Computed values

According to TPSS, trigonal ZrTa$_5$CN$_5$ [P3m1, #156] has a N(E) within ~0.4 eV of E$_F$ of 0.252 states/eV per atom.
According to MACE-MPA-0 (machine-learned potential), orthorhombic SnPbGe$_2$ [Pmm2, #25] (remark: without LO-TO splitting) has a highest Γ-point phonon frequency of 205 cm-1.
At the MACE-MPA-0+D3(BJ) (machine-learned potential) level, Ag2ScAlO4 [P-6m2] shows a single-crystal elastic constant C44 of 26.13 GPa.
According to PET-MAD-S 1.6 (machine-learned potential), AlB2-type yttrium diboride [P6/mmm, #191] (ε_[11$\bar{2}$0] = -3%, uniaxial) has a min. optical phonon freq. at Γ (imag. as negative) of 321.3 cm-1.
At the DFT (PBEsol) level, MnNi2Ge [Fm-3m] (on the lattice of MnNi2Sb) shows a single-crystal elastic constant C12 of 91.51 GPa, a single-crystal elastic constant C44 of 25.79 GPa, a maximum site-projected spin moment of 3.521 μ_B and a Voigt-Reuss-Hill Poisson ratio ν$_{VRH}$ of 0.445.
According to PW91, rock-salt NaBr [Fm-3m] (remark: without LO-TO splitting) has a highest Γ-point phonon frequency of 126 cm-1. In experiments on NaBr (Fm-3m), the highest zone-centre phonon is 135 cm⁻¹ (film, far-infrared transmission).
At the DFT (PBE) level, Ti2NbVSi8 [Pmm2] shows an E$_f$ of -0.45 eV/atom.
According to revTPSS, orthorhombic FeCo$_3$ [Cmmm, #65] (under biaxial strain of -2.4% in the (001) plane) has a N(E) within ~0.2 eV of E$_F$ of 0.914 states/eV per atom, a mean Fermi velocity ⟨v$_F$⟩ of 3.298 10⁵ m/s, a spin polarization around the Fermi energy of -64.48 % and a maximum site-projected spin moment of 2.472 μ_B.
At the r2SCAN meta-GGA level, trigonal InAlBN$_3$ [P3m1, #156] shows a calculated lowest direct bandgap of 1.192 eV.
At the DFT (PBE) level, 4H-ZnS [P63mc] (+3.6% biaxial strain in the (0001) plane) shows a min. optical phonon freq. at Γ (imag. as negative) of 59.91 cm-1 and a direction-averaged optical dielectric constant of 5.965. Measurements on unstrained ZnS (phase not stated) find an electronic permittivity of 5.14 (298 K).
According to DFT (PBE), cubic Sn$_3$Bi$_2$ [Pn$\bar{3}$m, #224] (ε_[111] = +3%, uniaxial) (remark: doubtful: the k-mesh, or the interpolation on it, may be too coarse) has a N(E) within ~0.2 eV of E$_F$ of 0.369 states/eV per atom.
At the GFN1-xTB (tight binding) level, trigonal W$_3$MoS$_4$Se$_4$ [P3m1, #156] (remark: doubtful) shows a harmonic mean of the directional hole effective masses of 1.825 m0.